First-principles data

Within r2SCAN, Be2ZnP2 [P-3m1] is found to have a volume per atom of 13.6 Å^3/atom.
Within r2SCAN, Al2B3O6N [R3m] is found to have a volume per atom of 8.4 Å^3/atom.
Within r2SCAN, SrSnSiO5 [C2/c] is found to have a volume per atom of 12.9 Å^3/atom.
Experiment gives InSb (F-43m) a volume of 34.12 Å³/atom (diffraction). InSb [Pmma] was studied in r2SCAN, where its volume per atom equals 28.0 Å^3/atom.
Li4Ba3As4 [Immm] was studied in PBE, where its volume per atom equals 24.5 Å^3/atom.
Within PBE, Cs2AgScCl6 [Fm-3m] is found to have a volume per atom of 29.8 Å^3/atom.
Ru3Rh2Si5 [P4/mmm] was studied in r2SCAN, where its volume per atom equals 12.6 Å^3/atom.
Ba2PbTeO6 [C2/m] was studied in r2SCAN, where its volume per atom equals 16.2 Å^3/atom.
K2CaSi4 [R3m] was studied in r2SCAN, where its volume per atom equals 27.4 Å^3/atom.
BeTe [P4/nmm] was studied in r2SCAN, where its volume per atom equals 25.3 Å^3/atom.
Within r2SCAN, Na3Ag2Cu(CN)6 [C2/m] is found to have a volume per atom of 16.9 Å^3/atom.
chalcopyrite CdSiAs2 [I-42d] was studied in r2SCAN+rVV10, where its volume per atom equals 23.7 Å^3/atom.
Cs4CuO4 [C2/m] was studied in PBE, where its volume per atom equals 25.7 Å^3/atom.
Within r2SCAN, MnGe4Te5 [Cm] is found to have a volume per atom of 27.0 Å^3/atom.
Within HSEsol, Cs2PdBr5 [I4mm] is found to have a volume per atom of 37.0 Å^3/atom.
LuRhIn5 [P4/mmm] was studied in r2SCAN, where its volume per atom equals 22.3 Å^3/atom.